First-principles data

With PBE, we obtain for 3R-AgCrO2(10-10) surface (5.2 Å film) (remark: not the ground state) a surface energy γ of 1.33 J/m². With TPSS, we obtain for 2H-SnS2 (P-3m1) a computed E_gap of 1.30 eV. Experimentally, SnS2 (P-3m1) has a band gap of 2.22 eV (hexagonal, 300 K). Calculations on a C dopant on a N site (C_N) (site 2 of 2) in beta-Si3N4 (1 in 16) with PBE yield a total spin moment m_s of the cell of 1 μB and a max. atomic spin moment m_s of 0.229 μB. Calculations on LaY3N4 (Pm-3m) with optB88-vdW (remark: doubtful: it includes the strain energy of another functional's geometry) yield a ΔE_f of -1.85 eV per atom. With PET-MAD-S 1.6 (machine-learned potential), we obtain for Ge substituting for Si in LaRuSi (P4/nmm) (1 in 8) a ΔE_sub of 0.25 eV. With rSCAN, we obtain for WMoN2 (P3m1) (under -2% of biaxial strain in the (0001) plane) a density of states within about 0.4 eV of the Fermi energy of 0.355 states/eV per atom. Calculations on a B dopant on a C site (B_C) (next to 4 Hf, 1 Nb and 1 Ta) in hafnium tantalum niobium carbide (HfTaNbC3) (No. 107) (16.7% B) with PBE yield a density of states within about 0.4 eV of the Fermi energy of 0.319 states/eV per atom. Calculations on A15 Nb3Ga (Pm-3n) with r²SCAN yield a ρ_calc of 8.422 g/cc, a mean NN distance of 2.656 Å, a lattice constant a of 5.160 Å and an average nearest-neighbor distance around Ga (CN = 12) of 2.885 Å. In experiments on it, a = 5.163 Å. Calculations on Ba2ZnAsBi (No. 46) with PET-OMat-S (machine-learned potential) yield a ΔE_f of -0.81 eV per atom. With BLYP, we obtain for hcp Ag(11-20) surface (No. 194) (8.6 Å film) a density of states within about 0.2 eV of the Fermi energy of 0.265 states/eV per atom. With PBE, we obtain for a (110) film of GaSb (about 9 Å thick, with P for the outermost Sb) an IP of 4.88 eV. Calculations on Si6Sn5Ge (No. 157) with PBEsol yield a ΔE_f of 0.14 eV per atom.